## GaAlSeS (space group #156)
DFT-LDA results
computed widest gap in the density of states around E_F: 1.143 eV
computed ε(lowest unoccupied) − ε(highest occupied): 1.143 eV

## Ba2LaTaO6 (space group Pm)
HSEsol results
computed widest gap in the density of states around E_F: 4.291 eV
computed ε(lowest unoccupied) − ε(highest occupied): 4.291 eV

## 2H-MoSSe (space group #186), neutral selenium vacancy, supercell of 24 atoms
r2SCAN+rVV10 results
computed widest gap in the density of states around E_F: 0.293 eV
computed ε(lowest unoccupied) − ε(highest occupied): 0.293 eV
lab value: MoSSe (P3m1): optical gap = 1.68 eV (film, 1 layer, photoluminescence)

## ordered Hf₀.₇₅Zr₀.₂₅O₂ (space group #1), neutral hafnium vacancy (site 1 of 3), supercell of 24 atoms
LAK results
computed widest gap in the density of states around E_F: 3.538 eV
computed ε(lowest unoccupied) − ε(highest occupied): 0.000 eV

## NaLiBa2As2 (space group P-62m), Sb substituting for As (next to 6 Ba and 3 Na), 1 in 12
HSE06@PBE results
computed widest gap in the density of states around E_F: 1.306 eV
computed ε(lowest unoccupied) − ε(highest occupied): 1.306 eV

## Li₁₆BC₁₅ (space group #42)
PBE0@PBE results
remark: doubtful
computed widest gap in the density of states around E_F: 2.864 eV

## ordered AlAs₀.₅Sb₀.₅ (space group #160)
revPBE+D3(BJ) results
computed widest gap in the density of states around E_F: 0.393 eV
computed ε(lowest unoccupied) − ε(highest occupied): 0.393 eV

## zinc sulphide (space group #8)
DFT (PBEsol) results
computed widest gap in the density of states around E_F: 2.114 eV
computed ε(lowest unoccupied) − ε(highest occupied): 2.114 eV
lab value: ZnS (β, F-43m): band gap = 3.66 eV

## orthorhombic LiTiPO₅
HSE06 hybrid DFT results
computed widest gap in the density of states around E_F: 5.149 eV
computed ε(lowest unoccupied) − ε(highest occupied): 5.149 eV

## InGa₄AlP₆ (space group #1), neutral indium self-interstitial, supercell of 24 atoms
DFT (PBEsol) results
computed widest gap in the density of states around E_F: 0.828 eV
computed ε(lowest unoccupied) − ε(highest occupied): 0.000 eV

## ordered Ge₀.₇₅Si₀.₂₅O₂ (space group #10), neutral germanium vacancy (site 2 of 2), supercell of 48 atoms
DFT (PBE) results
remark: doubtful: the moment doesn't fit the electron count, so bands are partly filled on this k-mesh
computed widest gap in the density of states around E_F: 2.019 eV
computed ε(lowest unoccupied) − ε(highest occupied): 0.000 eV

## ordered Hf₀.₅Zr₀.₅O₂ (space group #14)
DFT (PBEsol) results
computed widest gap in the density of states around E_F: 3.633 eV
computed ε(lowest unoccupied) − ε(highest occupied): 3.633 eV

## Mg₃CdZn₂O₆ (space group #156), iron atom occupying a zinc lattice site (site 2 of 2), substituted fraction x = 1/6
DFT (PBE) results
remark: doubtful: the moment doesn't fit the electron count, so bands are partly filled on this k-mesh
computed widest gap in the density of states around E_F: 0.875 eV
computed ε(lowest unoccupied) − ε(highest occupied): 0.000 eV

## InGa₂N₃ (space group #186), aluminum atom occupying a gallium lattice site (site 2 of 2), substituted fraction x = 1/12
optB88-vdW results
computed widest gap in the density of states around E_F: 0.639 eV
computed ε(lowest unoccupied) − ε(highest occupied): 0.639 eV

## Sc₂Ge₂S₅ (space group #164), zirconium atom occupying a scandium lattice site, substituted fraction x = 1/8
HSEsol results
remark: doubtful: the moment doesn't fit the electron count, so bands are partly filled on this k-mesh
computed widest gap in the density of states around E_F: 1.176 eV
computed ε(lowest unoccupied) − ε(highest occupied): 0.000 eV
total spin moment m_s of the cell: 0.500 Bohr magnetons
largest atomic spin magnetic moment: 0.155 Bohr magnetons

## lithium hydride (space group #166), zinc atom occupying a lithium lattice site, -2.4% (111) epitaxial strain, dopant fraction 1/27
PBE+D2 results
computed widest gap in the density of states around E_F: 2.810 eV
computed ε(lowest unoccupied) − ε(highest occupied): 0.000 eV